Simulation summary

Within r2SCAN, Sn5Mg2 (space group I-4m2) is found to have a net magnetic moment of 0.00 μB per atom.
1T-manganese diselenide was studied in r2SCAN+rVV10, where its net magnetic moment equals 1.01 μB per atom. Experiment gives MnSe2 (P-3m1) a saturation moment per atom of 1.3 μB (monolayer, film, approximate, MBE-grown on GaSe-seeded GaAs).
Within r2SCAN, Fe8Ti7Ce (space group Pm-3m) is found to have a largest atomic moment of 1.97 μB, a magnetisation of 0.28 T and a size of the spin polarisation at Fermi level of 34 %.
Within r2SCAN+U, RhMnO3 (space group Pna21) (remark: the magnetic order is undecided) is found to have a largest atomic moment of 3.45 μB, a magnetisation of 0.93 T and a lead of parallel spins over the best other order of 0.0 meV per magnetic atom.
Within r2SCAN, NiNa3H5 (space group Cmcm) is found to have a formation energy of -0.22 eV per atom.
Within vdW-DF-cx, LuOF (space group P4/nmm) is found to have a formation energy of -3.82 eV per atom.
CuAu-ordered copper indium sulfide was studied in r2SCAN+rVV10, where its formation energy equals -0.63 eV per atom. In the lab, CuInS2 (I-42d) shows a formation enthalpy of -221.7 kJ/mol, or -0.5744 eV/atom.
Within r2SCAN, EuYbAs (space group R3m) is found to have a largest atomic moment of 6.93 μB, a magnetisation of 0.91 T, a size of the spin polarisation at Fermi level of 90 % and a lead of parallel spins over the best other order of 14 meV per magnetic atom.